When LuTaN2F2 (P-4m2) is calculated with rev-vdW-DF2 (remark: doubtful: it includes the strain energy of another functional's geometry), the formation enthalpy is -2.36 eV atom⁻¹.
When CoAuSn8 (C222) is calculated with r²SCAN, the formation enthalpy is 0.05 eV atom⁻¹.
When Ba2TiSnO6 (Amm2) (+2% uniaxial strain along [001]) is calculated with r²SCAN, the longest Ba bond length in the first coordination shell is 3.068 Å and the mean ε_trans is -0.337 %.
When unstrained Ba2ZrTiO6 (alloy, Pm-3m) is measured, the band gap is 3.3 eV (diffuse reflectance). We ran HSEsol on Ba2ZrTiO6 (P4/mmm) (-2% uniaxial strain along [110]) and found that its computed Eg is 3.69 eV.
When CoNi (alloy, Fm-3m) is measured, the saturation moment per atom is 1.235 μB (magnetic induction). We ran r²SCAN on CoNi (No. 166) and found that its magnetic moment is 1.24 μ_B/atom.
We ran PBEsol on CoCuNi2 (No. 12) (ε_biax = -2% in the (001) plane) and found that its volume per atom is 10.4 Å³/atom.
We ran PBE on ordered FeS0.5Se0.5 (No. 11) (under uniaxial strain of -1% in the [100] direction) and found that its magnetic moment is 0.01 μ_B/atom.
We ran PBE on Fe4Ni (C2/m) and found that its lattice parameter a is 8.436 Å, its length of lattice vector b is 2.472 Å, its cell parameter along the c axis is 6.259 Å, its density is 8.078 g/cm3, its mean nearest-neighbour distance is 2.468 Å and its lattice angle β of the conventional cell is 117.3 °.
Experiment gives KF (Fm-3m) a band gap of 10.7 eV (rocksalt). When KF (Fm-3m) is calculated with PBE, the computed Eg is 6.76 eV.
We ran PBEsol on NNaSn (No. 186) (under uniaxial strain of -1% in the [0001] direction) and found that its computed Eg is 1.07 eV.
When CoCuIn (P3m1) is calculated with MACE-MPA-0 (machine-learned potential), the volume per atom is 14.4 Å³/atom.
We ran PBE on rocksalt lanthanum monoarsenide (ε_biax = -1.5% in the (110) plane) and found that its energy relative to the unstrained structure is 5.757 meV/atom and its half-trace of the in-plane stress tensor (compression negative) is -2.015 GPa.